DFT results

With HSE06, we obtain for SnTe$_5$ in P-3m1, no. 164 a calculated bandgap of 0.0 eV.
With HSE06, we obtain for Li$_4$B$_2$O$_5$ in Pca2$_1$, no. 29 a calculated bandgap of 6.2 eV.
Measurements on TeI (C2/m) find a band gap of 0.78 eV (β, single crystal, thermal gap from conductivity, electrical conductivity vs temperature). With DD-r²SCANH with spin-orbit coupling, we obtain for beta-TeI in C2/m a calculated bandgap of 1.0 eV.
Calculations on NaSrP3O9·3H2O in P-1 with r²SCAN0 yield a calculated bandgap of 8.5 eV.
As measured, Sb2O3 (Fd-3m) has an optical gap of 4.0 eV (roughly, for indirect transitions, at an unstated temperature, by optical measurements). Calculations on diantimony trioxide (Sb$_2$O$_3$) in Fd-3m, no. 227 with HSE06 yield a calculated bandgap of 4.3 eV.
In the lab, Ba0.2Sr0.8TiO3 (alloy, Pm-3m) shows a smallest direct gap of 3.63 eV (film, optical transmission). With r²SCAN, we obtain for Ti$_5$Sr$_4$BaO$_{15}$ in P4/mmm, no. 123 a calculated bandgap of 2.2 eV.
Calculations on BeMgTe$_2$ in I-42d, no. 122 with DD-r²SCANH with spin-orbit coupling yield a calculated bandgap of 3.1 eV.
Calculations on AlAsO$_4$·H$_2$O in P-1, no. 2 with HSE06 yield a calculated bandgap of 5.8 eV.
Calculations on scandium(III) chloride (ScCl$_3$) in C2/m, no. 12 with r²SCAN+rVV10 yield a calculated bandgap of 4.0 eV.
Calculations on SrPo in Fm-3m with HSE06 yield a calculated bandgap of 2.3 eV.
When ZnGa2Te4 (I-4) is measured, the band gap is 1.35 eV (defect chalcopyrite, 298 K). Calculations on defect chalcopyrite ZnGa2Te4 in I-4 with DD-r²SCANH with spin-orbit coupling yield a calculated bandgap of 1.6 eV.
With r²SCAN+rVV10, we obtain for Cd$_2$Hg$_2$TeS$_3$ in C2, no. 5 a calculated bandgap of 0.5 eV.
With HSE06, we obtain for InMg$_2$PN$_4$ in Pmn2$_1$, no. 31 a calculated bandgap of 3.2 eV.
With HSE06, we obtain for TiCrAgS$_4$ in I2$_1$2$_1$2$_1$, no. 24 a calculated bandgap of 0.7 eV.
With r²SCAN, we obtain for chalcopyrite SnBeAs$_2$ a calculated bandgap of 1.0 eV.
With G0W0 with spin-orbit coupling, we obtain for Zr$_2$Mg$_3$O$_7$ in Cmcm, no. 63 a calculated bandgap of 5.4 eV.
Calculations on In$_2$BaTe$_2$S$_2$ in F222, no. 22 with G0W0 with spin-orbit coupling yield a calculated bandgap of 2.8 eV.
As measured, SnTe (Fm-3m) has a band gap of 0.3 eV (0 K). Calculations on cubic tin monotelluride with HSE06 yield a calculated bandgap of 0.2 eV.
With r²SCAN, we obtain for Ni5O4(AsO4)2 in P-1 a calculated bandgap of 0.0 eV.
With r²SCAN+U, we obtain for V$_{12}$O$_{29}$ in C2/m, no. 12 a calculated bandgap of 0.0 eV.
Experimentally, HfO2 (phase not stated) has a band gap of 5.78 eV. Calculations on HfO2 in P42/nmc with HSE06 yield a calculated bandgap of 6.4 eV.
With r²SCAN, we obtain for PtRh$_4$Sr$_2$B$_4$ in Fmmm, no. 69 a calculated bandgap of 0.0 eV.
Experimentally, Sn3N4 (Fd-3m) has a band gap of 1.6 eV (powder, soft X-ray absorption and emission spectroscopy). Calculations on γ-tin(IV) nitride with HSE06 yield a calculated bandgap of 1.8 eV.
When Na3PS4 (P-421c) is measured, the band gap is 4.05 eV (powder, UV-vis diffuse reflectance). With HSE06, we obtain for tetragonal Na3PS4 in P-421c a calculated bandgap of 3.3 eV.
Calculations on aluminum antimonate (AlSbO$_4$) in Cmmm, no. 65 with HSE06 yield a calculated bandgap of 3.8 eV.
As measured, RhAs2 (P21/c) has an optical gap of 1.15 eV (powder, 298 K, diffuse reflectance). With HSE06, we obtain for RhAs2 in P21/c a calculated bandgap of 0.7 eV.
With r²SCAN, we obtain for AgCdF3 in R3c a calculated bandgap of 1.6 eV.
Measurements on Pt0.5Ni0.5 (alloy, disordered fcc, Fm-3m) find a band gap of 0 eV (a metal, no gap). Calculations on L10 NiPt in P4/mmm with r²SCAN yield a calculated bandgap of 0.0 eV.
In experiments on CdAs2 (I4122), the band gap is 1.0 eV (298 K). With an optimally tuned hybrid with spin-orbit coupling, we obtain for cadmium diarsenide (CdAs$_2$) in I4$_1$22, no. 98 a calculated bandgap of 0.9 eV.
Calculations on SrCrN2 in P21/c with PBE0 yield a calculated bandgap of 2.1 eV.
With HSE06, we obtain for thorite (thorium orthosilicate) a calculated bandgap of 7.0 eV.
With HSE06, we obtain for BaAgTeF in P4/nmm a calculated bandgap of 2.5 eV.